compound, space group, system, functional, remark, result, lab value
molybdenum disilicide, -, "(001)-oriented film, ca. 8 Å thick, outermost silicon exchanged for arsenic", DFT (r2SCAN), -, work function φ 4.78 eV, -
Sr2HgP2, Cmc21, -, PBEsol+D3, -, calculated widest band gap in the vicinity of the Fermi level 0.462 eV; calculated energy gap between occupied and unoccupied states 0.462 eV, -
MoTi₃, Fm3̄m, -, AM05, -, magnetization M 0.00 Bohr magnetons per atom, -
LaAgCdP2, P3m1, "neutral Cd-on-La antisite, 45-atom cell", DFT (r2SCAN), -, mean outward relaxation of the nearest neighbours around the defect 0.016 Å; maximum host-atom displacement Δr_max 0.120 Å, -
Al₆CoRh₂Ru₃, Immm, -, r2SCAN+rVV10, -, "near-Fermi-level density of states (DOS, window half-width ≈ 0.4 eV) 0.389 states/eV per atom", -
NiFe₈Y₃, R3̄m, "V_Y× (16-fold site), 36-atom supercell", HISS, -, maximum spin magnetic moment on a single atom 3.037 μB, -
Al₂GaAs₃, Cm, -, DD-r2SCANH, -, calculated energy gap 2.22 eV, -
SrBi2O6, P-31m, "Ru substituting for Bi, 1 in 6", DFT (PBEsol), -, substitution energy -0.30 eV, -
C₁₆N₈H₄₈Br₃Cl, P1, -, DFT (r2SCAN), -, bulk modulus B 11 GPa, -
SrHfO3, Cmcm, -, DFT (r2SCAN), -, unit-cell parameter a 8.130 Å; lattice constant b 8.225 Å; cell parameter along the c axis 8.184 Å, -
Cu₂RuTi₃, P4/mmm, "V_Ti× (next to 4 Cu and 4 Ru), 24-atom supercell", r2SCAN+D3(BJ), doubtful, net spin magnetic moment per cell 5.745 μB, -
distrontium cerate, Pbam, -, hybrid DFT (HSE06), -, average volume per atom 16.2 Å^3/atom, -
In₄Au₅Ni, P1̄, "Ag_In (next to 4 Au and 2 Ni), 1 in every 12 substituted", DFT (r2SCAN), -, "unit-cell parameter a 4.008 Å; lattice constant b 5.421 Å; cell parameter along the c axis 9.679 Å; doped-site bond distance d_avg, averaged over the 6 nearest neighbours 2.805 Å; ΔV/V (per-atom volumes) -0.054 %", -
YLiPo₂, R3̄m, -, DFT (r2SCAN), -, calculated widest band gap in the vicinity of the Fermi level 1.157 eV; calculated energy gap between occupied and unoccupied states 1.157 eV, -
CdNa₂STe, P3m1, "(112̄0) surface, thickness t = 6.8 Å", r2SCAN+SOC, -, electron affinity (EA) 2.88 eV, -
indium oxide, C2/m, -, DFT (PBEsol), -, calculated energy gap 0.54 eV, In2O3 (Ia-3): band gap 2.61 eV
Sr2Cu2CoO2S2, I4/mmm, -, hybrid DFT (HSE06), -, maximum spin magnetic moment on a single atom 2.595 μB, "ordered moment 3.81 μB (for Co, powder neutron diffraction)"
Y4Hf2As3P3, Cm, -, DFT (r2SCAN), -, average distance from P to its 6 nearest neighbors 2.781 Å; average distance from As to its 6 nearest neighbors 2.808 Å, -
Mo₂WGe₆, Fmmm, -, r2SCAN-L, -, calculated energy gap 0.00 eV, -
BiAuPd₄Mg₂, R3̄m, -, r2SCAN+SOC, -, "near-Fermi-level density of states (DOS, window half-width ≈ 0.4 eV) 0.373 states/eV per atom", -
Ba3SrNb2O9, P-3m1, "H substituting for O (6-fold site), 1 in 18", mBEEF, doubtful, net spin magnetic moment per cell 1.003 μB, -
CaY4Pt5, P4/mmm, "(101) surface, 6.8 Å film", DFT (r2SCAN), -, specific surface energy 1.47 J/m^2, -
TaTiSb, I4/mmm, "(001) surface, thickness t = 14.3 Å", vdW-DF-cx, -, "near-Fermi-level density of states (DOS, window half-width ≈ 0.2 eV) 0.771 states/eV per atom", -
filled skutterudite Os₄BaSb₁₂, -, "V_Os×, 34-atom cell, chemical potentials of the pure elements", DFT (PBEsol), -, ΔEf 0.91 eV, -